Calculated properties

compound	space group	theory	volume [Å³ per atom]	expt.
CuHg2InTe4	I-42m	r²SCAN+rVV10	32	-
hexagonal InGaO3	P63/mmc	r2SCAN meta-GGA	12	volume 11.42 Å³/atom (diffraction)
cubic PrIrSi	P2_13	DFT (PBE)	22	-
trigonal GdTiAsO6	P312	r²SCAN+U	12	-
orthorhombic K2PdSe2	Immm	r2SCAN meta-GGA	27	-
orthorhombic CaPtCd2	Cmcm	r2SCAN meta-GGA	22	-
NaAgMnI4	I-4	r2SCAN meta-GGA	40	-
trigonal LiUTaO6	P312	r2SCAN meta-GGA	13	-
LuBiSe3	P21/m	r²SCAN+rVV10	29	-
CsAuTiSe3	Cmcm	r²SCAN+rVV10	26	-
wolframite-type MnMoO4	P2/c	HSE06 hybrid DFT	11	MnMoO4 (C2/m): volume 14.23 Å³/atom (diffraction)
rhombohedral NaSc2NbO6	R3	r²SCANh	12	-
Rb2AcSe2	R-3m	r²SCAN+rVV10	45	-
orthorhombic Bi2ZnO4	Cmmm	optB86b-vdW	16	-
MnP	P63/mmc	r2SCAN meta-GGA	14	MnP (Pnma): volume 12.34 Å³/atom (diffraction)
tetragonal Y2CoIn8	P4/mmm	r2SCAN meta-GGA	23	-